Simulation summary

GaAlN2 in P4/nmm, at 4 GPa; PBEsol; cell volume per atom: 8.7 Å^3/atom
rhombohedral intermetallic NiAuAg$_2$ in #160; LDA (remark: doubtful: it includes the strain energy of another functional's geometry); E$_{form}$: 0.15 eV/atom
cubic intermetallic ScZnNiIn in #216; MACE-MPA-0 (machine-learned potential); compression modulus: 97 GPa
cubic intermetallic CaIn$_3$ in #225; LDA; cell volume per atom: 24.6 Å^3/atom
hexagonal TiRhSi (titanium rhodium silicide) in #194; PBEsol; resistivity ρ at 300 K: 23.3 micro-ohm cm
AlP in P42/mnm, +1% biaxial strain in the (100) plane; PBEsol; cell volume per atom: 21.5 Å^3/atom
cubic Pb$_2$FeWO$_6$ (lead iron tungsten oxide) in #225, lattice parameters set to Ba$_2$FeWO$_6$ values; PBEsol+SOC; net magnetic moment μ: 0.40 μB/atom
ZrAuCuAl in F-43m, on the lattice of ZrNiCuAl; PBEsol (remark: without LO-TO splitting); maximum zone-center phonon frequency (no LO-TO splitting): 301 1/cm
hexagonal intermetallic ScIrGa in #187; r2SCAN; cell volume per atom: 16.7 Å^3/atom
tetragonal CaIrMnSi$_2$ (calcium iridium manganese silicide) in #119; PBEsol; elastic tensor component C$_{13}$: 91.96 GPa; elastic tensor component C$_{33}$: 210.4 GPa; elastic tensor component C$_{44}$: 81.17 GPa; maximum atom-resolved spin moment: 2.382 Bohr magnetons; Poisson's ratio (Hill): 0.263; polycrystalline longitudinal sound velocity: 5.736 km/s
VMoF6 in R-3, +1.5% uniaxial strain along [11-20]; HISS; net magnetic moment μ: 0.62 μB/atom
orthorhombic CsRbLi$_2$Br$_3$Cl in #38; PBEsol; E$_{form}$: -1.81 eV/atom
rhombohedral SnTe$_2$ (tin telluride) in #166; r2SCAN+D3(BJ); cell volume per atom: 31.5 Å^3/atom
Pd9InSn2 in P-3m1; HSE06; calculated VBM–CBM gap: 0.00 eV
rhombohedral Pb$_2$CdSn$_2$S$_5$ (lead cadmium tin sulfide) in #166; HSE06; calculated VBM–CBM gap: 0.63 eV
B20 NiSi in P213; TM; calculated VBM–CBM gap: 0.00 eV; vs measured: NiSi (Pnma): band gap 0 eV (a metal, no gap)
TiNb2WN4 in Pmm2; PET-OMAD-S (machine-learned potential); cell volume per atom: 10.0 Å^3/atom
cubic intermetallic ZrRuAl$_2$ in #216; MN12-SX; calculated VBM–CBM gap: 0.68 eV
cubic LiMgPtP (lithium magnesium platinum phosphide) in #216; PET-MAD-S 1.6 (machine-learned potential); shear modulus (VRH average): 5.72 GPa; Hill Young's modulus E$_H$: 16.81 GPa; elastic tensor component C$_{11}$: 94.85 GPa; elastic tensor component C$_{12}$: 90.34 GPa; elastic tensor component C$_{44}$: 10.47 GPa; Poisson's ratio (Hill): 0.469
orthorhombic intermetallic Mn$_4$ZnAl in #65; r2SCAN+rVV10 (remark: doubtful: the reference from which the result counts may be unsound); E$_{form}$: 0.12 eV/atom
Pd2AgSn in P4/mmm, on the lattice of Au2AgSn; LDA; density of states within about 0.2 eV of the Fermi energy: 0.421 states/eV per atom
LiNbO3-type LiTaO$_3$, under biaxial strain of -0.8% in the (10$\bar{1}$0) plane; PET-MAD-S 1.6 (machine-learned potential); cell volume per atom: 10.4 Å^3/atom; vs measured: unstrained LiTaO3 (R3c): volume 10.57 Å³/atom (293 K, diffraction)
tetragonal intermetallic Ag$_2$AuIn in #123; r2SCAN; cell volume per atom: 18.4 Å^3/atom
tetragonal LaNiSi (lanthanum nickel silicide) in #109; MACE-MPA-0 (machine-learned potential); cell volume per atom: 20.5 Å^3/atom